At the LAK level, MnPt4 (I4/mmm) shows an average DOS within approximately ±0.2 eV of the Fermi level of 0.938 states/eV per atom, a spin polarization around the Fermi energy of 42.22 % and a largest atomic spin magnetic moment of 4.001 μB.
According to PBEsol, tetragonal B2NP (P-4m2, tetragonal) has a θD^el of 1304 K.
At the PBEsol level, monoclinic Nb2TaTi2N5 (C2/m, monoclinic) (+2% (010) biaxial strain) shows an average DOS within approximately ±0.2 eV of the Fermi level of 0.420 states/eV per atom, a total energy per atom referenced to zero strain of 13.83 meV per atom and an average in-plane stress (tensile positive) of 10.83 GPa.
At the PBEsol level, tetragonal NaAgO (P4/mmm, tetragonal) (P = 2.5 GPa) (remark: doubtful) shows an average DOS within approximately ±0.2 eV of the Fermi level of 0.071 states/eV per atom.
At the r²SCAN level, K3Cu3As2 (R-3m) shows a cell volume per atom of 24.4 A^3/atom.
According to PET-OMat-S (machine-learned potential), cubic Cu4NH (P-43m, cubic) (+2.4% (001) biaxial strain) has a min. optical phonon freq. at Γ (imag. as negative) of 53.18 cm-1.
According to GFN1-xTB (tight binding), trigonal PbSi5C6 (P3m1, trigonal) (remark: without LO-TO splitting) has a highest optical phonon frequency at Γ of 871 cm-1.
In the lab, unstrained SnO2 (rutile, P42/mnm) shows a band gap of 3.8 eV (powder, UV-vis-NIR diffuse reflectance). According to PBE+SOC, rutile stannic oxide (P42/mnm, tetragonal) (sheared by +2.25% between the [100] and [001] axes) has a calculated band-gap energy of 0.69 eV.
At the LDA level, gamma-titanium monohydride (P42/mmc, tetragonal) (P = 5 GPa) shows a cell volume per atom of 9.1 A^3/atom.
According to PBEsol, Cd2ZnTe3 (I-4m2) has a min. optical phonon freq. at Γ (imag. as negative) of 29.39 cm-1.
At the r²SCAN level, wurtzite SnC (P63mc) (remark: doubtful: it includes the strain energy of another functional's geometry) shows a formation energy from the elements of 0.69 eV atom⁻¹.
At the GLLB-SC level, trigonal GST147 (under uniaxial strain of +1% in the [0001] direction, other dimensions fixed) shows a calculated minimum vertical band gap of 0.398 eV.
At the LDA level, orthorhombic Nb2Ta2HfN5 (Amm2, orthorhombic) shows a calculated band-gap energy of 0.00 eV.
At the TPSS level, tetragonal lead zirconate titanate 50/50 (P4mm, tetragonal) (+1.6% (001) biaxial strain) shows a calculated band-gap energy of 1.78 eV.
At the PET-OMat-S (machine-learned potential) level, a 2D sheet of W2SSe3 (strained -0.5% along both in-plane axes) shows a total energy per atom referenced to zero strain of 0.625 meV per atom and a mean in-plane 2D stress (positive = tensile) of -0.627 N/m.
When unstrained ScPO4 (I41/amd) is measured, the volume is 10.43 Å³/atom (diffraction). At the PBE level, tetragonal scandium orthophosphate (I-4, tetragonal) (+0.8% (001) biaxial strain) shows a cell volume per atom of 22.1 A^3/atom.
At the PBEsol level, monoclinic magnesium metatitanate (C2/m, monoclinic) (remark: doubtful) shows a CBM effective mass of 4.89 mₑ.
At the PBEsol level, wurtzite zinc(II) sulfide (P63mc, hexagonal) (uniaxially strained by -1.2% along [11-20]) shows a strain averaged over the two transverse directions of 0.353 %.
According to rev-vdW-DF2, SnCdS2 (P4mm) (remark: doubtful) has an average DOS within approximately ±0.2 eV of the Fermi level of 0.130 states/eV per atom.
According to SevenNet-l3i5 (machine-learned potential), cubic Hf4CuLiS8 (F-43m, cubic) has a cell volume per atom of 20.2 A^3/atom.
According to rev-vdW-DF2, cubic MoH6 (Im-3m, cubic) (remark: doubtful) has an average DOS within approximately ±0.2 eV of the Fermi level of 0.268 states/eV per atom.
At the PBE level, trigonal BiGaO4 (P3121, trigonal) (+1.5% (0001) biaxial strain) shows a CBM effective mass of 0.41 mₑ.
According to r²SCAN, Ca3SeTe2 (P-6m2) has a CBM effective mass of 0.51 mₑ.
At the PET-MAD-S 1.6 (machine-learned potential) level, TaO2F (P4/mmm) (-3.6% uniaxial strain along [001]) shows a total energy per atom referenced to zero strain of 23.52 meV per atom and a uniaxial stress σ (positive in tension) of -14.88 GPa.
At the PET-OMat-S (machine-learned potential) level, monoclinic In4Te2SeS (Cm, monoclinic) (-1.5% (100) biaxial strain) shows a cell volume per atom of 30.7 A^3/atom.
At the mBJ level, monoclinic WTiO5 (C2, monoclinic) (with the lattice vectors of HfWO5) (remark: doubtful) shows a directionally averaged hole effective mass (harmonic mean) of 2.917 mₑ.
According to LDA, trigonal AlInN2 (P3m1, trigonal) has a bulk modulus of 167 GPa.
According to PBE+D3(BJ), trigonal AlIn2As3 (P3m1, trigonal) (uniaxially strained by -2% along [1-100]) has a calculated minimum vertical band gap of 0.182 eV.
In the lab, NiCrO4 (Cmcm) shows a = 5.482, b = 8.237, c = 6.147 Å (diffraction, on the paper's own axes). At the r²SCAN level, orthorhombic nickel(II) chromate (Cmcm, orthorhombic) (uniaxially strained by +1% along [100]) shows a cell parameter a of 5.524 Å, a b lattice parameter of 8.130 Å, a unit-cell parameter c of 6.080 Å, a mass density of 4.249 g cm⁻³, a mean distance to the closest neighbouring atom of 1.714 Å and a shortest center-to-vertex distance in the Ni coordination polyhedron of 1.973 Å.
At the SevenNet-0 (machine-learned potential) level, tetragonal Zr3HfS8 (P-42m, tetragonal) shows a formation energy from the elements of -1.39 eV atom⁻¹.
According to PBEsol, orthorhombic GaRhZr2 (Pmmm, orthorhombic) has a formation energy from the elements of -0.63 eV atom⁻¹.
According to HSE06@PBE, orthorhombic TaBiSn2O6 (Pmm2, orthorhombic) has a calculated minimum vertical band gap of 2.626 eV.